DFT results

According to DFT-PBEsol, the (101) surface of ScMo2Al4 in I4/mmm (12.3 Å film) has a surface energy σ of 1.95 J m-2.

At the DFT (LDA) level, Na$_4$Sr$_2$SeS$_3$ in Cm, #8 (remark: doubtful: it includes the strain energy of another functional's geometry) shows a SrNa$_2$S$_2$–SrNa$_2$Se$_2$ mixing energy (P-3m1 endmembers as reference) of 4.085 meV atom⁻¹.

According to HSE12, the (010) surface of Cs2PdBi2 in Cmcm (15.1 Å film) has a theoretical lowest direct band-gap energy E$_{dir}$ of 1.435 eV.

According to DFT (r2SCAN), SnSrS$_2$ in P2$_1$/m, #11 has a lowest zone-center optical phonon frequency (negative if imaginary) of 46.44 cm-1.

At the revTPSS level, CrSb3SeS7 in R3m (remark: doubtful: it includes the strain energy of another functional's geometry) shows a CrSb$_3$S$_8$–CrSb$_3$Se$_8$ mixing energy (R-3m endmembers as reference) of -0.133 meV atom⁻¹.

According to GFN1-xTB (tight binding), a neutral Mo interstitial in TaWMo2Se8 in Cm (24-atom cell) (remark: doubtful: the cells may differ in a second way, such as a distortion that only some of them made, so their differences needn't come from the stated change) has a density of states within about 0.4 eV of the Fermi energy of 0.379 states/eV per atom.

According to TASK, the (100) surface of NbNaK$_2$Se$_4$ in I-42m, #121 (8.0 Å film) (remark: doubtful: the cells may differ in a second way, such as a distortion that only some of them made, so their differences needn't come from the stated change) has a theoretical lowest direct band-gap energy E$_{dir}$ of 2.707 eV.

According to DFT (r2SCAN), the (11-20) surface of CsScMnBr6 in P312 (10.2 Å film) has a surface energy σ of 0.18 J m-2.

At the DFT (r2SCAN) level, the (11-20) surface of La$_2$SbSe in R-3m, #166 (11.1 Å film) shows a density of states within about 0.2 eV of the Fermi energy of 0.527 states/eV per atom.

At the hybrid DFT (HSE06) level, the (001) surface of HfCu$_2$SSe$_2$ in C2/m, #12 (19.9 Å film) shows a mean NN distance of 2.411 angstrom, a film thickness measured between the outermost atomic centers of 19.10 angstrom and a minimum nearest-neighbour distance of 2.355 angstrom.

According to hybrid DFT (HSE06), Pb3Sn2S2Se3 in R3m has an atomic volume of 27.4 Å³ per atom.

According to DFT-PBEsol, magnesium tantalate in C2/m, #12 has an atomic volume of 12.3 Å³ per atom. As measured, MgTa2O6 (P42/mnm) has a volume of 11.38 Å³/atom (diffraction).